Calculations on BaOsO3 (space group Pm-3m) with HSE06 yield a largest atomic spin magnetic moment of 1.151 μ_B.

With r2SCAN, we obtain for a (0 0 1)-oriented surface of NaVF$_4$ (space group P2$_1$/c) (slab thickness = 3.7 Å) a largest atomic spin magnetic moment of 1.578 μ_B.

With r2SCAN, we obtain for RbCr$_5$S$_8$ (space group C2/m) a largest atomic spin magnetic moment of 3.033 μ_B.

With HISS, we obtain for a (0 0 1)-oriented surface of lacunar spinel V$_4$GeSe$_8$ (space group F-43m) (slab thickness = 5.0 Å) a largest atomic spin magnetic moment of 2.013 μ_B.

Calculations on Te substituting for I in CaI2 (space group R-3m) (1 in 24) with rVV10 (remark: doubtful: differences from other cells or methods may come from unequal k-meshes, smearings or other settings) yield a largest atomic spin magnetic moment of 0.532 μ_B.

With vdW-DF-C09, we obtain for the (110) surface of MnAlSi (space group I4mm) (10.6 Å film) a largest atomic spin magnetic moment of 2.018 μ_B.

Calculations on Eu2O3 (space group C2/m) with HSE06 yield a largest atomic spin magnetic moment of 5.955 μ_B.

Calculations on 1T-VS$_2$ (space group P-3m1) with HISS yield a largest atomic spin magnetic moment of 1.214 μ_B.

With HISS, we obtain for a (1 0 0)-oriented surface of Sr$_2$GdO$_4$ (space group Pbam) (slab thickness = 9.2 Å) a largest atomic spin magnetic moment of 6.865 μ_B.

Calculations on Rh$_\text{Ge}$ in rutile GeO$_2$ (1 in every 8 substituted) with PBEsol (remark: doubtful: differences from other cells or methods may come from unequal k-meshes, smearings or other settings) yield a largest atomic spin magnetic moment of 0.493 μ_B.

Calculations on Sr$_2$TaRuO$_6$ (space group Fm-3m) with HSE06 yield a largest atomic spin magnetic moment of 0.824 μ_B.

Calculations on Re$_\text{W}$ in monoclinic ZnWO$_4$ (1 in every 4 substituted) with PBEsol (remark: doubtful: differences from other cells or methods may come from unequal k-meshes, smearings or other settings) yield a largest atomic spin magnetic moment of 0.394 μ_B.

With PBEsol+U, we obtain for SbVO$_4$ (space group I4$_1$md) a largest atomic spin magnetic moment of 1.899 μ_B.

Calculations on orthorhombic Ga2MnWO8 (gallium manganese tungsten oxide) (space group Cmmm) with r2SCAN+rVV10 yield a largest atomic spin magnetic moment of 2.600 μ_B.

With r2SCAN, we obtain for Bi$_\text{S}$ (next to 5 Gd) in GdS$_2$ (space group P2$_1$/c) (1 in every 16 substituted) a largest atomic spin magnetic moment of 6.837 μ_B.

Calculations on a (1 1 0)-oriented surface of Cs$_2$KCrBr$_6$ (space group Fm-3m) (slab thickness = 11.8 Å) with HSE12 yield a largest atomic spin magnetic moment of 3.038 μ_B.

With r2SCAN, we obtain for Ta$_\text{Sc}$ (site 1 of 2) in cubic Sc$_2$O$_3$ (space group Ia-3) (1 in every 16 substituted) a largest atomic spin magnetic moment of 0.748 μ_B.

With TM, we obtain for Cs$_2$CuMnI$_3$Cl$_3$ (space group Fmm2) a largest atomic spin magnetic moment of 4.203 μ_B.

With LDA, we obtain for Mn$_3$Al$_9$Si (space group P6$_3$/mmc) (remark: doubtful: the moment doesn't fit the electron count, so bands are partly filled on this k-mesh) a largest atomic spin magnetic moment of 0.885 μ_B.

Calculations on monoclinic ErH2O2Cl (space group P21/m) with PBEsol yield a largest atomic spin magnetic moment of 2.880 μ_B.

In experiments on Cu2V2O7 (Fdd2), the ordered moment is 0.93 μB (for Cu, neutron diffraction). Calculations on β-Cu$_2$V$_2$O$_7$ with HSEsol (remark: not the ground state) yield a largest atomic spin magnetic moment of 0.762 μ_B.

Calculations on Gd$_2$Ge$_2$O$_7$ (space group C2/m) with PBEsol yield a largest atomic spin magnetic moment of 6.858 μ_B.

With r2SCAN, we obtain for neutral Vac$_\text{Al}$ in NaTl$_2$AlF$_6$ (space group Fm-3m) (supercell of 40 atoms) (remark: doubtful: the result may have an error that comes from the set-up or the analysis) a largest atomic spin magnetic moment of 0.233 μ_B.

With LDA, we obtain for CrTe2I (space group C2/m) a largest atomic spin magnetic moment of 3.483 μ_B.